First-principles data

## SnHfS2Se2, nanosheet, uniaxial strain of +3% in the sheet plane, transverse to the shortest primitive vector, no Poisson relaxation
GGA-PBE results
remark: doubtful
longest distance from S to its first shell of neighbours: 3.053 Å

## calcite-type cadmium carbonate, (10-10) in-plane biaxial strain of -3.6%
GGA-PBE results
energy relative to the unstrained cell: 13.09 meV/atom
mean in-plane stress, positive in tension: -4.665 GPa

## NiRu [#123]
GGA-PBEsol results
lowest optical phonon at the zone centre (negative if imaginary): 186.4 cm⁻¹

## Ni4MgSrO8 [#119], NM calculation
GGA-PBEsol results
lattice constant a: 5.459 Å
lattice constant c: 11.56 Å
density: 4.574 g/cm³
mean distance to the nearest neighbour: 1.886 Å

## CoFe7 [#10]
MACE-MPA-0 (machine-learned potential) results
volume: 12 Å³ per atom

## ordered CdSe0.75Te0.25 [#156], under uniaxial strain of +1.5% in the [0001] direction
r²SCAN results
mean transverse strain: -0.460 %

## ordered Zr0.5Ti0.5I4 [#5], (100) in-plane biaxial strain of -1.5%
r2SCAN+D3(BJ) results
longest distance from I to its first shell of neighbours: 3.019 Å
strain normal to the (100) plane: 0.599 %

## WRb2Cl6 [#225]
GGA-PBE results
Poisson's ratio (Hill average): 0.289
longitudinal speed of sound in a polycrystal: 2.247 km/s
transverse speed of sound in a polycrystal: 1.225 km/s
elastic Debye temperature: 131.7 K

## TaCl5 (tantalum pentachloride) [#14]
PBE+D3(BJ) results
mean electronic relative permittivity: 3.161
long-wavelength refractive index (mean over directions): 1.778

## Nb2CP [P3m1]
GGA-PBE results
resistivity times mean free path, ρλ (in the basal plane): 18.00 10⁻¹⁶ Ω m²
resistivity times mean free path, ρλ (along c): 7.613 10⁻¹⁶ Ω m²

## SnGe2Si3N8 [Pm]
LDA results
hole mass (harmonic mean over directions): 1.198 m_e

## Hf2MgO5 [#63], under uniaxial strain of -1.6% in the [010] direction
r²SCAN results
longest distance from Hf to its first shell of neighbours: 2.222 Å
mean transverse strain: 0.487 %

## beta-NaFeO2-type lithium indium selenide, (010) in-plane biaxial strain of -1%
GGA-PBEsol results
lowest optical phonon at the zone centre (negative if imaginary): 39.16 cm⁻¹
mean electronic relative permittivity: 5.967
long-wavelength refractive index (mean over directions): 2.443
observed: LiInSe2 (Pna21): refractive index 2.4331 (single crystal, at 650 nm, middle principal value, as-grown crystal, n_Y)

## ordered Hf0.5Zr0.5Se2, nanosheet, isotropic in-plane strain of +3%
optB88-vdW results
lowest optical phonon at the zone centre (negative if imaginary): 54.14 cm⁻¹

## ordered MoSe1.5Te0.5 [#156], +1% biaxial (0001) strain at constant perpendicular cell length
PBE+D3(BJ) results
remark: doubtful
mean electronic relative permittivity: 15.56
long-wavelength refractive index (mean over directions): 3.945

## AlB2N3 [#194]
PBE+D3(BJ) results
hole mass (harmonic mean over directions): 2.287 m_e

## NiAs-type TiAs [P63/mmc], +1.6% biaxial strain in the (0001) plane
r²SCAN results
remark: without LO-TO splitting
highest zone-center phonon frequency: 263 cm⁻¹

## sinoite (disilicon dinitride oxide), +2% [100] uniaxial strain, lateral dimensions fixed
GGA-PBE results
calculated smallest direct gap: 5.050 eV

## MnCdTe2 [#8]
GGA-PBEsol results
formation energy: -0.2 eV per atom

## Al2CoNb [#123], AFM, alternating (001) planes
GGA-PBEsol results
calculated band gap: 0.0 eV

## 2H-Si0.5Ge0.5
HSEsol+SOC results
calculated band gap: 0.8 eV
observed: Si0.5Ge0.5 (alloy, amorphous): optical gap 1.43 eV (film, hydrogenated a-Si,Ge:H, about 50 at.% Ge, magnetron sputtered, Tauc plot)

## B2 RuGa [Pm-3m]
GGA-PBE results
density of states within about 0.2 eV of the Fermi level: 0.908 states/eV per atom
mean Fermi velocity: 4.769 10⁵ m/s

## ordered WS0.5Se1.5 [#156], under uniaxial strain of +1% in the [1-100] direction
PBE+D3(BJ) results
lattice constant a: 3.266 Å
lattice constant c: 12.59 Å
density: 9.138 g/cm³
mean distance to the nearest neighbour: 2.493 Å
shortest distance from W to its first shell of neighbours: 2.420 Å
longest distance from W to its first shell of neighbours: 2.543 Å

## TiNbSi2 [Pmmm]
GGA-PBE results
density of states within about 0.2 eV of the Fermi level: 0.579 states/eV per atom
mean Fermi velocity: 4.839 10⁵ m/s

## CsBiF4 [R-3m]
mBJ results
hole mass (harmonic mean over directions): 2.250 m_e

## AlCl3 (aluminium chloride) [#12], (001) in-plane biaxial strain of -0.75%
PBE+D3(BJ) results
volume: 22 Å³ per atom
observed: unstrained AlCl3 (C2/m): volume 22.09 Å³/atom (diffraction)

## SmTe [P63/mmc], started as NiAs type
LDA results
density of states within about 0.2 eV of the Fermi level: 4.975 states/eV per atom
mean Fermi velocity: 0.268 10⁵ m/s
spin polarisation near the Fermi level: 97.64 %
largest spin moment on one atom: 5.583 μB
energy relative to the rocksalt structure: 90.19 meV/atom

## Ge4SSeTe2 [Pm], -1% biaxial strain in the (001) plane
r²SCAN results
calculated band gap: 0.5 eV

## ordered PbHf0.5Ti0.5O3 [#44]
MACE-MPA-0 (machine-learned potential) results
lowest optical phonon at the zone centre (negative if imaginary): 38.48 cm⁻¹

## TiAl (titanium aluminide) [#187], (0001) in-plane biaxial strain of -1%
LDA results
density of states within about 0.2 eV of the Fermi level: 1.129 states/eV per atom
mean Fermi velocity: 3.127 10⁵ m/s
mean in-plane stress, positive in tension: -2.292 GPa

## GaS (gallium(II) sulfide), nanosheet
GGA-PBE results
calculated band gap: 2.2 eV

## CuAu-ordered GaAs0.5Sb0.5
GGA-PBEsol results
mean distance to the nearest neighbour: 2.523 Å
lattice constant a: 4.167 Å
lattice constant c: 5.889 Å
mean distance from the Ga site to its 4 nearest neighbours: 2.553 Å